Computed values

Task: estimate the EV93 result for AcSCl (space group F-43m, no. 216).
Answer: computed band gap 4.26 eV

Task: estimate the HSE06 result for the Ti-Pd compound Ti3Pd5 (space group P4/mmm, no. 123) (under biaxial strain of -1.5% in the (001) plane).
Answer: volume 15.1 Å³ per atom

Task: estimate the PET-OMat-S+D3(BJ) (machine-learned potential) result for Al4PAsSb2 (space group R3m, no. 160).
Answer: lowest optical phonon at the zone centre (negative if imaginary) 40.31 cm⁻¹, mean lattice thermal conductivity at 300 K 17.94 W/(m K), lattice thermal conductivity across the c axis at 300 K 21.13 W/(m K) and mean lattice thermal conductivity at 300 K with a single isotope of each element 18.09 W/(m K)

Task: estimate the PBEsol result for chromium gold selenide (CrAuSe4) (space group P2/m, no. 10).
Answer: density of states within about 0.4 eV of the Fermi level 0.248 states/eV per atom, shear modulus (Hill average) 29.37 GPa, Young's modulus (Hill average) 71.77 GPa, largest spin moment on one atom 2.684 μB, Poisson's ratio (Hill average) 0.222 and longitudinal speed of sound in a polycrystal 3.342 km/s

Q: What does LDA give for ordered Si0.5Ge0.25Sn0.25 (space group P3m1, no. 156)?
A: The density of states within about 0.2 eV of the Fermi level is 0.029 states/eV per atom.

Task: estimate the rev-vdW-DF2 result for BiCaS2Br (space group C2/m, no. 12).
Answer: transverse speed of sound in a polycrystal 1.988 km/s and elastic Debye temperature 219.5 K

Q: What does SOGGA give for ZrRhPdAu (space group Pmmm) (-1.6% uniaxial strain along [010])?
A: The volume is 15.7 Å³ per atom.

Q: What does HSE06 give for Sc4As3Se (space group Pm-3m, no. 221)?
A: The formation energy is -1.69 eV per atom.

Q: What does PET-MAD-S 1.6 (machine-learned potential) give for B3 MgTe (uniaxially strained by +1% along [001])?
A: The volume is 33.8 Å³ per atom.
In experiments on unstrained MgTe (P63mc), the volume is 32.42 Å³/atom (diffraction).

Task: estimate the r2SCAN result for MoRu2Ni2 (space group I4mm) (+3% shear strain between [001] and [110]).
Answer: mean distance to the nearest neighbour 2.547 Å, shortest distance from Ru to its first shell of neighbours 2.523 Å and longest distance from Ru to its first shell of neighbours 2.791 Å

Q: What does r2SCAN give for magnesium scandium tungsten oxide (Mg2ScWO6) (space group C2/m, no. 12)?
A: The density of states within about 0.4 eV of the Fermi level is 0.399 states/eV per atom and the highest zone-centre vibration of the computed cell is 779.6 cm⁻¹.

Q: What does PET-OMat-S (machine-learned potential) give for Hf2NbInC (space group P4/mmm)?
A: The bulk modulus is 146 GPa.

Q: What does HSE06 give for manganese cobalt silicide (Mn2CoSi) (space group F-43m, no. 216) (using the Mn2RuSi cell parameters)?
A: The lowest optical phonon at the zone centre (negative if imaginary) is 132.4 cm⁻¹.

Task: estimate the PET-OMat-S (machine-learned potential) result for L12-ordered Pt3Co (under biaxial strain of -3% in the (001) plane).
Answer: lowest optical phonon at the zone centre (negative if imaginary) 94.53 cm⁻¹

Q: What does r2SCAN give for LiHSe (space group Cc, no. 9) (uniaxially strained by -1.6% along [001]) (remark: without LO-TO splitting)?
A: The highest zone-center phonon frequency is 2365 cm⁻¹.

Task: estimate the PBEsol result for the Zn-Cu-Al compound Zn2CuAl (space group Cmmm, no. 65).
Answer: lowest optical phonon at the zone centre (negative if imaginary) 99.54 cm⁻¹, electron-phonon coupling constant λ 0.396 and electrons' mean free path at 300 K 13.45 nm

Task: estimate the HSE06 result for ordered AlP0.25As0.75 (space group Pmm2, no. 25) (uniaxially strained by -4.5% along [001]).
Answer: computed smallest direct gap 1.725 eV

Task: estimate the HISS result for the Nb-Mo-Pt-Al compound Nb3Mo3PtAl (space group Pmm2, no. 25).
Answer: computed band gap 0.00 eV

Task: estimate the BEEF-vdW result for ordered Mg0.75Zn0.25O (space group P-6m2, no. 187).
Answer: computed band gap 2.46 eV

Q: What does r2SCAN give for francium potassium bromide (FrK4Br5) (space group Immm, no. 71) (uniaxially strained by +2.4% along [010])?
A: The static dielectric constant is 7.0.

Task: estimate the PBEsol+DMFT result for ruthenium phosphide (RuP) (space group Cmcm, no. 63).
Answer: computed band gap 0.00 eV

Q: What does r2SCAN give for B2 RuTi (uniaxially strained by -1.5% along [111])?
A: The volume is 14.3 Å³ per atom.
In experiments on unstrained RuTi (Pm-3m), the volume is 14.42 Å³/atom (diffraction).

Task: estimate the PBEsol result for the Co-Ag-Ni-Ga compound CoAgNi4Ga2 (space group I4/mmm, no. 139).
Answer: bulk modulus 187 GPa

Task: estimate the PET-OMat-S (machine-learned potential) result for the Sc-Nb-Zn compound Sc2NbZn (space group P4/mmm, no. 123) (under biaxial strain of -3.6% in the (100) plane, other dimensions fixed).
Answer: energy relative to the unstrained cell 33.37 meV/atom and mean in-plane stress, positive in tension -8.119 GPa

Q: What does mBJ give for Ga2Na2O2SSe (space group Pm, no. 6) (under biaxial strain of +1% in the (001) plane)?
A: The computed band gap is 4.39 eV.

Q: What does PBEsol give for strontium scandium indium oxide (Sr2ScIn3O8) (space group Cm, no. 8)?
A: The bulk modulus is 143 GPa.

Q: What does HSE06 give for palladium aluminum fluoride (PdAl2F6) (space group Fm-3m, no. 225)?
A: The computed band gap is 1.42 eV.

Task: estimate the HSE03 result for niobium rhodium tin antimonide (Nb4Rh4Sn3Sb) (space group P-43m, no. 215) (under biaxial strain of +0.5% in the (111) plane).
Answer: density of states within about 0.4 eV of the Fermi level 0.773 states/eV per atom, energy relative to the unstrained cell 0.828 meV/atom and mean in-plane stress, positive in tension 1.342 GPa

Q: What does r2SCAN give for sodium actinium scandium selenide (Na2AcScSe4) (space group P2/m, no. 10)?
A: The lowest optical phonon at the zone centre (negative if imaginary) is 55.63 cm⁻¹, the mean electronic relative permittivity is 5.642 and the long-wavelength refractive index (mean over directions) is 2.375.

Task: estimate the LDA result for SAt (space group P-1, no. 2) (remark: doubtful: it relaxed to a cell whose proportions differ from the given one's by over 8%).
Answer: lowest optical phonon at the zone centre (negative if imaginary) 45.57 cm⁻¹

Task: estimate the r2SCAN result for ZrCaP2O8 (space group C2/m, no. 12).
Answer: lowest optical phonon at the zone centre (negative if imaginary) 37.44 cm⁻¹, mean electronic relative permittivity 2.967 and long-wavelength refractive index (mean over directions) 1.723

Task: estimate the r2SCAN+D3(BJ) result for calcium rhodium antimonide (Ca2Rh3Sb) (space group R-3m, no. 166).
Answer: computed band gap 0.00 eV